## La3Al4Ge2 (space group P-62m)
SCAN+rVV10 results
formation energy: -0.65 eV per atom

## In2AlBSb4 (space group Amm2)
DFT-HSE06 results
volume: 28.9 Å³ per atom

## A15 V3Pt (space group Pm-3n), +0.75% strain applied along the [110] axis
DFT-r2SCAN results
density of states within about 0.2 eV of the Fermi level: 1.372 states/eV per atom
energy relative to the unstrained cell: 0.618 meV/atom
uniaxial stress, positive in tension: 1.930 GPa

## MnGa4 (space group Im-3m), +2% biaxial strain in the (001) plane
r²SCAN+SOC results
density of states within about 0.4 eV of the Fermi level: 0.258 states/eV per atom
largest spin moment on one atom: 2.132 μB
largest orbital moment on one atom, in size: 0.003 μB
measured: unstrained MnGa4 (cubic PtHg4 type, Im-3m): ordered moment = 0.8 μB (for Mn, 1.5 K, neutron powder diffraction)